ordered W₀.₅Mo₀.₅GeSi(010) (Cm) (9.8 Å film) was studied in PBE, where its E_surf equals 2.24 J m-2. Measurements on Fe (Im-3m) find a work function of 4.67 eV ((001) face). Within PBE, Fe(001) (Fm3̄m) (10.2 Å film) is found to have a workfunction of 4.83 eV. S substituting for Te in InGaSeTe (P-6m2) (1 in 8) was studied in PBE+D3(BJ), where its lattice parameter a equals 4.028 angstrom, its unit-cell parameter c equals 16.47 angstrom, its average distance from the dopant site to its 3 nearest neighbors equals 2.537 angstrom and its volume change per atom equals -1.553 %. HfZrBr8 (P2) was studied in rev-vdW-DF2, where its E_form equals -1.68 eV per atom. Within LDA (VWN), ordered Sn₀.₅Ge₀.₅Se₀.₅Te₀.₅ (P2₁/m) is found to have a harmonic average of the effective mass of holes over crystal directions of 0.358 m₀. The (001) face of ruthenium telluride RuTe₂ (Pa3̄) (9.7 Å film) was studied in PBE0@PBE, where its calculated minimum direct energy gap equals 1.766 eV. ordered Hf₀.₇₅Ti₀.₂₅N (Pm3̄m) was studied in PBEsol, where its average DOS within approximately ±0.4 eV of the Fermi level equals 0.356 states/eV per atom. In experiments on CdSO4 (Pmn21), the formation enthalpy is -935 kJ/mol (298 K). Within PW91, α-CdSO₄ (remark: doubtful: it includes the strain energy of another functional's geometry) is found to have an E_form of -1.42 eV per atom. Within PBEsol, the (010) face of Ag₂Ni₃Sn₂ intermetallic (Cm) (10.0 Å film) is found to have an E_surf of 1.23 J m-2. Within PBEsol, Fe₂Co intermetallic (Fmmm) is found to have a magnetic moment of 2.23 μB per atom. Within LDA, a (112̄0) slab of molybdenum carbide MoC (about 7 Å thick) is found to have a workfunction of 4.56 eV. Within PET-MAD-S 1.6 (machine-learned potential), ordered Zr₀.₅Hf₀.₅Br₀.₅Cl₂.₅ (Cm) (remark: doubtful: it includes the strain energy of another functional's geometry) is found to have an E_form of -1.97 eV per atom. Within PBE+D3, the point defect F_O (4-fold site) in yavapaiite-type BaGeP₂O₈ (C2/m) (1 in 24) (remark: doubtful: it includes the strain energy of another functional's geometry) is found to have a substitution energy of 1.83 eV. Within revPBE+D3(BJ), the point defect F_O in tetragonal SnO (1 in 16) is found to have an average DOS within approximately ±0.4 eV of the Fermi level of 0.066 states/eV per atom. Nb₂CN (Imma) was studied in SCAN, where its average DOS within approximately ±0.4 eV of the Fermi level equals 0.349 states/eV per atom. The point defect Hᵢ⁰ in ordered Sn₀.₇₅Si₀.₂₅O₂ (Cmmm) (24-atom cell) was studied in PBE, where its maximum host-atom displacement equals 0.305 angstrom.